Computed values

Task: estimate the r2SCAN result for monoclinic TaWGe₂Si₂ [C2].
Answer: ρ 10.45 g/cm³, average distance from each atom to its closest neighbor 2.543 Å, cell length a 4.750 Å, unit-cell parameter b 8.762 Å, cell parameter along the c axis 4.932 Å and conventional unit cell angle β 118.8 deg

Q: What does PBE+D3(BJ) give for tetragonal YOI [P4/nmm]?
A: The ρ is 5.522 g/cm³, the average distance from each atom to its closest neighbor is 2.612 Å, the cell length a is 3.914 Å, the cell parameter along the c axis is 9.099 Å and the avg. NN distance at the Y site (4 neighbors) is 2.242 Å.
Experiment gives it a = 3.92 Å.

Q: What does PBE give for fluorite-type NiSi₂?
A: The ρ is 4.727 g/cm³, the average distance from each atom to its closest neighbor is 2.358 Å, the cell length a is 5.445 Å and the avg. NN distance at the Ni site (8 neighbors) is 2.358 Å.
Experiment gives it a density of 4.83 g/cm³ (cubic, 298 K) and a = 5.406 Å (cubic Fm-3m, diffraction).

Task: estimate the r2SCAN result for hexagonal WO₃ [P6/mmm] (8 GPa).
Answer: ρ 6.643 g/cm³, average distance from each atom to its closest neighbor 1.886 Å and shortest W nearest-neighbor distance 1.884 Å
Measurements on WO3 (P21/c) at ambient pressure find a density of 7.16 g/cm³ (specific gravity).

Q: What does PBEsol give for Cs2AgInBr6 [P4/mmm]?
A: The ρ is 4.881 g/cm³, the average distance from each atom to its closest neighbor is 2.899 Å, the cell length a is 5.459 Å, the cell parameter along the c axis is 11.05 Å and the avg. NN distance at the In site (6 neighbors) is 2.701 Å.

Q: What does PBEsol give for trigonal CoAg₂Al₃ [P3m1] ((101̄0)-layered antiferromagnetic order)?
A: The ρ is 6.594 g/cm³ and the average distance from each atom to its closest neighbor is 2.625 Å.

Q: What does PBEsol give for rutile HfO₂?
A: The ρ is 9.394 g/cm³, the average distance from each atom to its closest neighbor is 2.079 Å, the cell length a is 4.819 Å, the cell parameter along the c axis is 3.204 Å and the avg. NN distance at the Hf site (6 neighbors) is 2.081 Å.
Experiment gives HfO2 (phase not stated) a density of 10.2 g/cm³.

Q: What does PBE+D3(BJ) give for trigonal TaTi₃S₈ [P3̄m1]?
A: The ρ is 4.444 g/cm³, the average distance from each atom to its closest neighbor is 2.424 Å, the cell length a is 3.350 Å, the cell parameter along the c axis is 22.34 Å and the avg. NN distance at the S site (3 neighbors) is 2.424 Å.

Q: What does PBEsol give for Mg4SSeTe2 [Cm]?
A: The ρ is 3.377 g/cm³, the average distance from each atom to its closest neighbor is 2.564 Å, the cell length a is 13.98 Å, the unit-cell parameter b is 8.665 Å, the cell parameter along the c axis is 10.26 Å and the conventional unit cell angle β is 132.8 deg.

Task: estimate the PBE result for orthorhombic KLiPdBr₄ [Pmmm].
Answer: ρ 3.602 g/cm³, average distance from each atom to its closest neighbor 2.700 Å, cell length a 4.026 Å, unit-cell parameter b 7.148 Å, cell parameter along the c axis 7.562 Å and avg. NN distance at the Li site (8 neighbors) 3.176 Å

Q: What does PBEsol give for orthorhombic YGa₇N₈ [Cmmm]?
A: The ρ is 7.096 g/cm³, the average distance from each atom to its closest neighbor is 2.080 Å, the cell length a is 6.134 Å, the unit-cell parameter b is 8.545 Å, the cell parameter along the c axis is 6.152 Å and the avg. NN distance at the Ga site (6 neighbors) is 2.144 Å.

Q: What does PBEsol give for ε-FeSi-type NiSi?
A: The ρ is 6.462 g/cm³, the average distance from each atom to its closest neighbor is 2.342 Å, the cell length a is 4.468 Å and the avg. NN distance at the Ni site (13 neighbors) is 2.559 Å.
Experimentally, NiSi (orthorhombic, Pnma) has a density of 5.97 g/cm³ (calculated from X-ray lattice constants).

Task: estimate the PBEsol result for face-centered cubic Ni ((111)-layered antiferromagnetic order).
Answer: ρ 9.437 g/cm³ and average distance from each atom to its closest neighbor 2.444 Å
In the lab, Ni (cubic, Fm-3m) shows a density of 8.9 g/cm³ (293 K).

Q: What does PBEsol give for YAlSi2O7 [C2]?
A: The ρ is 3.919 g/cm³, the average distance from each atom to its closest neighbor is 1.705 Å, the cell length a is 6.510 Å, the unit-cell parameter b is 8.230 Å, the cell parameter along the c axis is 4.564 Å and the conventional unit cell angle β is 100.2 deg.

Task: estimate the PBEsol result for RbSn2AsBr2 [P-6m2].
Answer: ρ 4.959 g/cm³, average distance from each atom to its closest neighbor 3.112 Å, cell length a 4.204 Å, cell parameter along the c axis 12.20 Å and avg. NN distance at the Sn site (7 neighbors) 3.136 Å

Task: estimate the PBE result for gamma-ZrH [P42/mmc].
Answer: ρ 5.845 g/cm³, average distance from each atom to its closest neighbor 2.046 Å, cell length a 3.229 Å, cell parameter along the c axis 5.025 Å and avg. NN distance at the Zr site (4 neighbors) 2.046 Å
In the lab, it shows a = 3.243, c = 4.948 Å (diffraction).

Q: What does PBEsol give for rhombohedral Hf₂Zr₂NbN₅ [R3̄m]?
A: The ρ is 10.26 g/cm³, the average distance from each atom to its closest neighbor is 2.232 Å, the cell length a is 3.183 Å, the cell parameter along the c axis is 38.85 Å and the avg. NN distance at the Nb site (6 neighbors) is 2.238 Å.

Task: estimate the PBE+D3(BJ) result for Sn4S5Se3 [P3m1].
Answer: ρ 5.384 g/cm³, average distance from each atom to its closest neighbor 2.703 Å, cell length a 3.698 Å, cell parameter along the c axis 22.71 Å and avg. NN distance at the Sn site (6 neighbors) 2.709 Å

Task: estimate the PBE result for thiospinel Co₃S₄.
Answer: ρ 5.055 g/cm³, average distance from each atom to its closest neighbor 2.165 Å, cell length a 9.290 Å and avg. NN distance at the S site (4 neighbors) 2.225 Å
Experimentally, it has a density of 4.86 g/cm³ (linneite, cubic) and a = 9.401 Å (linnaeite, spinel type, 298 K, X-ray diffraction).

Task: estimate the PBEsol result for trigonal ordered Ta₀.₅Nb₀.₅C [P3̄m1].
Answer: ρ 11.26 g/cm³, average distance from each atom to its closest neighbor 2.220 Å, cell length a 3.145 Å and cell parameter along the c axis 15.39 Å

Task: estimate the PBEsol result for wurtzite Si₀.₅Ge₀.₅ [P6₃mc].
Answer: ρ 3.939 g/cm³, average distance from each atom to its closest neighbor 2.394 Å, cell length a 3.901 Å, cell parameter along the c axis 6.444 Å and shortest Si nearest-neighbor distance 2.394 Å

Task: estimate the PBEsol result for tetragonal Ba₂RuPbO₆ [P4/mmm].
Answer: ρ 7.771 g/cm³, average distance from each atom to its closest neighbor 2.188 Å, cell length a 4.158 Å, cell parameter along the c axis 8.389 Å and avg. NN distance at the Pb site (6 neighbors) 2.146 Å

Task: estimate the PBEsol result for monoclinic TaVSe₅ [C2/m].
Answer: ρ 4.146 g/cm³, average distance from each atom to its closest neighbor 2.358 Å, cell length a 13.25 Å, unit-cell parameter b 7.083 Å, cell parameter along the c axis 12.04 Å and conventional unit cell angle β 117.3 deg

Q: What does r2SCAN give for cubic Co₃NiSi₈ [Pm3̄m] (+1% strain applied along the [110] axis)?
A: The ρ is 5.051 g/cm³, the average distance from each atom to its closest neighbor is 2.300 Å, the shortest Co–X distance (X in the first shell) is 2.297 Å, the maximum first-shell Co–neighbour separation r_max is 2.305 Å and the average Poisson strain is -0.323 %.

Task: estimate the PBE result for rhombohedral TiCrSe₃ [R3c].
Answer: ρ 5.529 g/cm³, average distance from each atom to its closest neighbor 2.529 Å, cell length a 6.331 Å, cell parameter along the c axis 17.48 Å and avg. NN distance at the Se site (4 neighbors) 2.560 Å

Task: estimate the PBEsol result for CoFeCTe [Pmn21].
Answer: ρ 8.000 g/cm³, average distance from each atom to its closest neighbor 1.958 Å, cell length a 3.581 Å, unit-cell parameter b 6.028 Å, cell parameter along the c axis 4.892 Å and avg. NN distance at the Co site (3 neighbors) 1.878 Å

Q: What does PBEsol give for InGa4ScN6 [Cm]?
A: The ρ is 5.813 g/cm³, the average distance from each atom to its closest neighbor is 1.971 Å, the cell length a is 12.04 Å, the unit-cell parameter b is 3.285 Å, the cell parameter along the c axis is 7.787 Å and the conventional unit cell angle β is 104.1 deg.

Q: What does PBEsol give for NiAs-type MgS [P63/mmc]?
A: The ρ is 2.676 g/cm³, the average distance from each atom to its closest neighbor is 2.596 Å, the cell length a is 3.630 Å, the cell parameter along the c axis is 6.130 Å and the shortest Mg nearest-neighbor distance is 2.596 Å.
Experimentally, MgS (cubic, Fm-3m) has a density of 2.68 g/cm³ (theoretical density).

Task: estimate the PBE result for trigonal SrMg₂Bi₂ [P3̄m1].
Answer: ρ 5.633 g/cm³, average distance from each atom to its closest neighbor 3.064 Å, cell length a 4.850 Å, cell parameter along the c axis 8.021 Å and avg. NN distance at the Bi site (4 neighbors) 2.971 Å

Task: estimate the PBE result for monoclinic Cu₂SnO₃ [Cc].
Answer: ρ 5.523 g/cm³, average distance from each atom to its closest neighbor 1.944 Å, unit-cell parameter b 10.74 Å, cell parameter along the c axis 5.972 Å and avg. NN distance at the O site (4 neighbors) 2.167 Å

Task: estimate the r2SCAN+D3(BJ) result for trigonal PtSeTe [P3m1] (ordering with P3m1 symmetry, 75% of pairs unlike).
Answer: ρ 9.904 g/cm³, average distance from each atom to its closest neighbor 2.608 Å, cell length a 3.904 Å and cell parameter along the c axis 20.41 Å

Task: estimate the r2SCAN result for GaAlN2 [P3m1].
Answer: ρ 4.745 g/cm³, average distance from each atom to its closest neighbor 1.910 Å, cell length a 3.147 Å, cell parameter along the c axis 15.27 Å and avg. NN distance at the Ga site (4 neighbors) 1.939 Å